Calculated properties

crystal	space group	system	theory	μ_h (AMSET, 300 K) [cm2/V·s]	S (AMSET, p = 10¹⁹ cm⁻³, T = 300 K) [uV/K]	observed
α-SnS	Pnma	temperature: 300, carriers: holes, doping: 19	AMSET in r²SCAN with spin-orbit coupling	110	235	hole mobility = 90 cm²/(V s) (295 K)